Calculated properties

At the PBEsol level, SmNi2Si2 [I4/mmm] shows a V/N of 15 Å3/atom. When it is measured, the volume is 15.30 Å³/atom (diffraction).

At the vdW-DF level, a neutral La antisite on the Mg site in MgLa2Ge2 [P4/mbm] (30-atom supercell, referenced to the pure elements) (remark: doubtful: it includes the strain energy of another functional's geometry) shows a formation enthalpy of 0.7 eV.